Simulation summary

[DFT-r2SCAN] Co3NiF4Br4 (Cm) (remark: doubtful): electron effective mass = 8.69 electron masses
[OFR2] Ag2SnH6 (#164): density of states within about 0.2 eV of the Fermi level = 0.108 states/eV per atom
[DFT-PBEsol] Li2HgSe2 (I4/mmm): volume = 23.3 Å³ per atom
[PBEsol0+SOC] MgCd4O5 (I-4) (remark: without LO-TO splitting): highest zone-center phonon = 526 cm⁻¹
[SCAN+rVV10] Ca2InO3Cl (P4/nmm): formation energy = -2.57 eV per atom
[DFT-PBEsol] AcSCl (F-43m), -0.5% biaxial strain in the (111) plane: volume = 27.9 Å³ per atom
[optB88-vdW] potassium metatitanate (#44): volume = 15.4 Å³ per atom
[DD-RSH-CAM] InGa2N3 (#119), +3% uniaxial strain along [001], other dimensions held (remark: doubtful: the k-mesh, or the interpolation on it, may be too coarse): calculated smallest direct gap = 1.392 eV
[DFT-HSE06] BaAuZnIn (#160): volume = 28.4 Å³ per atom
[OFR2] PdAl4Si (R-3m): formation energy = -0.30 eV per atom
[MACE-MPA-0 (machine-learned potential)] Ga4PAs2Sb (#160): elastic constant C44 = 28.03 GPa, Poisson's ratio (Hill average) = 0.280, Vickers hardness (empirical estimate) = 4.634 GPa, longitudinal speed of sound in a polycrystal = 4.500 km/s, transverse speed of sound in a polycrystal = 2.490 km/s, elastic Debye temperature = 284.8 K
[DFT-r2SCAN] MgCu2Se2 (#166): calculated smallest direct gap = 0.769 eV
[optPBE-vdW] Si11C (#156): volume = 18.9 Å³ per atom
[DFT-PBEsol] AlZn3 (#166), -1.5% biaxial strain in the (0001) plane (remark: doubtful): mean Fermi velocity = 13.58 10⁵ m/s
[DFT (LDA)] nickel monosilicide (#194): volume = 12.2 Å³ per atom; vs observed: NiSi (Pnma): volume 12.10 Å³/atom (diffraction)
[DFT (LDA)] Cd5S2Te3 (#119): hole mass (harmonic mean over directions) = 0.146 m_e
[DFT-PBEsol] InAl2P3 (#44), at 1 GPa: volume = 21.7 Å³ per atom
[BEEF-vdW] CaH2CdO2Cl2 (#156): volume = 16.9 Å³ per atom
[DFT (LDA)] GaSc2Al2N5 (#5): electron effective mass = 1.15 electron masses
[BEEF-vdW] 2H-vanadium diselenide (remark: without LO-TO splitting): highest zone-center phonon = 338 cm⁻¹
[DFT-r2SCAN] Ti3Zn2Ga (#164): resistivity times mean free path, ρλ (along c) = 14.16 10⁻¹⁶ Ω m²
[PBEsol+DMFT] TiTa2C3 (#71), on the lattice of HfTa2C3: largest lasting moment of a d shell in the paramagnet = 0.010 μB, largest instantaneous moment of a d shell = 1.506 μB, mass enhancement of the quasiparticles = 1.040
[MACE-MPA-0 (machine-learned potential)] PtPdSi (#216): volume = 15.6 Å³ per atom
[PET-OMat-S (machine-learned potential)] YHf2N3 (P-3m1) (remark: without LO-TO splitting): highest zone-center phonon = 507 cm⁻¹